Zr2VN3 (#71), uniaxial [100] strain of -0.5% / DFT-PBEsol / density of states within about 0.2 eV of the Fermi energy 0.493 states/eV per atom / spin polarization near the Fermi level 22.78 % / maximum local spin moment 1.099 Bohr magnetons / E_strain 0.311 meV per atom / σ (uniaxial, tension positive) -1.807 GPa
NaCl3 (sodium trichloride) (#166) / DD-r2SCANH / calculated minimum direct band gap 5.271 eV
fluorite calcium difluoride, (110) plane strained biaxially by +3%, remaining dimensions unchanged / MACE-MPA-0 (machine-learned potential) / E_strain 12.00 meV per atom / mean in-plane stress σ_∥ (positive = tensile) 4.266 GPa
MnRh5Cu2 (#139) / DFT-HSE06 / ΔE_f -0.07 eV per atom
CH4N2O (P21212), at 1 GPa / r2SCAN+D3(BJ) (remark: without LO-TO splitting) / highest Γ-point phonon frequency 3612 cm^-1
Mg2CuAlSe4 (#121) / DFT-r2SCAN / m_e* 0.18 m_0
BeZnTe2 (#8) / AM05 (remark: doubtful: it includes the strain energy of another functional's geometry) / total energy with respect to the Pna21-ordered phase 23.67 meV per atom
MoRu5CoAl5 (#119) / DFT-PBEsol (remark: without LO-TO splitting) / highest Γ-point phonon frequency 385 cm^-1
YAuSnS3 (#63) / PET-MAD-S 1.6+D3(BJ) (machine-learned potential) / lowest zone-center optical phonon frequency (negative if imaginary) -38.55 cm^-1
SrCaLa2CoTe2O12 (R3) / DFT-HSE06 / directional harmonic mean hole mass ⟨1/m_h*⟩⁻¹ 5.267 m_0 / maximum local spin moment 2.705 Bohr magnetons
2H-SiC (P63mc), started as wurtzite / DFT-r2SCAN / atomic volume 10.3 A^3/atom; vs observed: volume 10.34 Å³/atom (diffraction)
Ir4Ni5 (#139) / DFT-r2SCAN / magnetic moment per atom 0.44 μB per atom
Li2HfF6 (lithium hexafluorohafnate) (#162) / DFT-HSE06 / calculated band gap E_g 9.96 eV
Sc5Cu4Al (#123), +4.5% strain along [100], no Poisson relaxation / HISS / calculated band gap E_g 0.00 eV
Ta4VW (#51) / PET-OMat-S (machine-learned potential) / atomic volume 17.1 A^3/atom
Lu4PdPtN4 (#65) / DFT-HSE06 / density of states within about 0.2 eV of the Fermi energy 0.037 states/eV per atom
C22F14 (C2/m) / PBEsol+D3(BJ) (remark: doubtful) / m_e* 1.49 m_0
Sc2Pd6B (#225) / DFT-PBEsol / atomic volume 14.7 A^3/atom
MgSn3O4 (#99), at p = 0.5 GPa / rev-vdW-DF2 / atomic volume 17.5 A^3/atom
Li2BaSiO4 (I-42m) / DFT-PBEsol / strong-absorption onset (α = 10 μm⁻¹) 5.959 eV / reflectance at 589 nm 9.063 % / real refractive index (589 nm) 1.861 / k (589 nm) 0.000 / real refractive index (193 nm) 2.427 / k (193 nm) 0.269
Ca2YO3 (#164) / HISS / calculated band gap E_g 0.00 eV
VSe2 (vanadium(IV) selenide) (#164), opposite spins on successive (10-10) layers / rev-vdW-DF2 / density of states within about 0.4 eV of the Fermi energy 0.689 states/eV per atom / maximum local spin moment 0.000 Bohr magnetons / relative energy vs. FM start 2.73 meV per V atom
Cu2MnHfS4 (#42) / DFT-HSE06 / calculated band gap E_g 2.76 eV
Ag3Cu2NiBi2 (#160) / DFT (LDA) / atomic volume 17.1 A^3/atom